Q: What does LDA give for the (100) surface of AgBiSTe (P4/nmm) (7.0 Å film)?
A: The D(E) averaged from about 0.2 eV below to about 0.2 eV above E$_{F}$ is 0.148 states/eV per atom.

Task: estimate the PBEsol result for a film, in (100) orientation, of Y$_{2}$HfGa$_{2}$ (thickness t ≈ 14 Å (ordered-cell indices), In substitution at the outermost Ga sites).
Answer: D(E) averaged from about 0.2 eV below to about 0.2 eV above E$_{F}$ 1.127 states/eV per atom

Task: estimate the PBEsol result for MgScZnIn (F$\bar{4}$3m).
Answer: D(E) averaged from about 0.2 eV below to about 0.2 eV above E$_{F}$ 0.360 states/eV per atom, mean carrier speed at the Fermi energy 5.343 10⁵ m/s, Hill shear modulus 34.27 GPa, polycrystalline Young's modulus (Hill) 87.56 GPa, elastic stiffness constant C$_{11}$ 90.38 GPa and elastic stiffness constant C$_{12}$ 53.16 GPa

Task: estimate the rev-vdW-DF2 result for the (010) surface of Ir2Al8Ge (C2/m) (7.1 Å film).
Answer: D(E) averaged from about 0.2 eV below to about 0.2 eV above E$_{F}$ 0.370 states/eV per atom

When ErMn2Ge2 (I4/mmm) is measured, the ordered moment is 7.7 μB (for Er, 4.2 K, neutron powder diffraction).
Q: What does PBEsol+U give for ErMn$_{2}$Ge$_{2}$ (I4/mmm)?
A: The D(E) averaged from about 0.2 eV below to about 0.2 eV above E$_{F}$ is 1.351 states/eV per atom, the spin polarisation near the Fermi level is -64.87 % and the maximum local spin moment is 2.350 Bohr magnetons.

Task: estimate the r2SCAN result for the (110) surface of Co3Ga2Al (P4/mmm) (4.0 Å film).
Answer: D(E) averaged from about 0.2 eV below to about 0.2 eV above E$_{F}$ 0.448 states/eV per atom, spin polarisation near the Fermi level -29.92 % and maximum local spin moment 1.514 Bohr magnetons

Task: estimate the r2SCAN result for a film, in (0001) orientation, of Ti$_{6}$Bi$_{2}$N (around 14 Å in thickness, indices relative to the ordered structure's axes).
Answer: D(E) averaged from about 0.2 eV below to about 0.2 eV above E$_{F}$ 1.097 states/eV per atom

Task: estimate the LDA result for RuIr$_{4}$ (I4/m).
Answer: D(E) averaged from about 0.2 eV below to about 0.2 eV above E$_{F}$ 0.899 states/eV per atom

Q: What does HSE06 give for the (100) surface of CaIrPtSi2 (P4/nmm) (4.1 Å film)?
A: The D(E) averaged from about 0.2 eV below to about 0.2 eV above E$_{F}$ is 0.212 states/eV per atom.

Q: What does r2SCAN give for a freestanding sheet of titanium diselenide (TiSe$_{2}$) (R$\bar{3}$m) (1-layer)?
A: The D(E) averaged from about 0.2 eV below to about 0.2 eV above E$_{F}$ is 0.267 states/eV per atom.

Q: What does LDA give for a MgZn$_{2}$(001) slab (C2/c) (4.8 Å slab)?
A: The D(E) averaged from about 0.2 eV below to about 0.2 eV above E$_{F}$ is 0.438 states/eV per atom.

Task: estimate the LDA result for a Fe$_{2}$Al$_{3}$(001) slab (I4/mmm) (21.4 Å slab).
Answer: D(E) averaged from about 0.2 eV below to about 0.2 eV above E$_{F}$ 0.858 states/eV per atom and maximum local spin moment 0.000 Bohr magnetons

Q: What does HSE06 give for HfAg4Zn5 (P4/mmm)?
A: The D(E) averaged from about 0.2 eV below to about 0.2 eV above E$_{F}$ is 0.310 states/eV per atom.

Task: estimate the BEEF-vdW result for a NbCuSe$_{2}$(11$\bar{2}$0) slab (P6$_{3}$mc) (5.3 Å slab).
Answer: D(E) averaged from about 0.2 eV below to about 0.2 eV above E$_{F}$ 0.462 states/eV per atom

Task: estimate the r²SCAN+SOC result for a Ca$_{2}$Pd$_{2}$Ge(100) slab (C2/c) (9.4 Å slab).
Answer: D(E) averaged from about 0.2 eV below to about 0.2 eV above E$_{F}$ 0.426 states/eV per atom

Task: estimate the PBEsol result for a MnGaSn(001) slab (I4/mmm) (18.3 Å slab).
Answer: D(E) averaged from about 0.2 eV below to about 0.2 eV above E$_{F}$ 0.667 states/eV per atom, spin polarisation near the Fermi level 15.88 % and maximum local spin moment 2.301 Bohr magnetons